1. δ-Ni$_{2}$Si: PET-OMATPES (a learned potential that was trained on r2SCAN), at its own relaxed structure and not DFT's mean atomic volume 11 Å3/atom [experiment: volume 10.92 Å³/atom (diffraction)]
2. antifluorite Mg$_{2}$Ge: MACE-MPA-0 (a learned potential that was trained on PBE), at its own relaxed structure and not DFT's mean atomic volume 22 Å3/atom
3. ReB$_{4}$ (No. 194): optB86b-vdW mean atomic volume 8 Å3/atom
4. Sn$_{3}$Y$_{5}$ (No. 193): r2SCAN0 mean atomic volume 28 Å3/atom [experiment: volume 28.03 Å³/atom (diffraction)]
5. cyanospinel K$_{2}$HgC$_{4}$N$_{4}$: r2SCAN+D4 mean atomic volume 24 Å3/atom [experiment: volume 23.61 Å³/atom (diffraction)]
6. fluorite TbO$_{2}$ (No. 225), 4f in valence: PBE+U mean atomic volume 13 Å3/atom [experiment: volume 11.81 Å³/atom (diffraction)]
7. wurtzite ZnO (P63mc): hybrid DFT (HSE06) mean atomic volume 12 Å3/atom [experiment: volume 11.80 Å³/atom (diffraction)]
8. beta-Mo$_{2}$Bi$_{2}$O$_{9}$: vdW-DF3-opt2 mean atomic volume 15 Å3/atom [experiment: volume 14.81 Å³/atom (diffraction)]
9. tetragonal Ta$_{5}$Si$_{3}$: PBE0 mean atomic volume 16 Å3/atom [experiment: volume 15.44 Å³/atom (diffraction)]
10. livingstonite HgSb$_{4}$S$_{8}$: RPBE (remark: it relaxed far from the starting structure) mean atomic volume 41 Å3/atom [experiment: volume 24.64 Å³/atom (diffraction)]
11. Nb$_{2}$Rb$_{3}$AsSe$_{11}$ (No. 9): vdW-DF3-opt2 mean atomic volume 29 Å3/atom [experiment: volume 29.12 Å³/atom (diffraction)]
12. monoclinic SmPO$_{4}$: revPBE+D3 mean atomic volume 12 Å3/atom [experiment: volume 11.76 Å³/atom (diffraction)]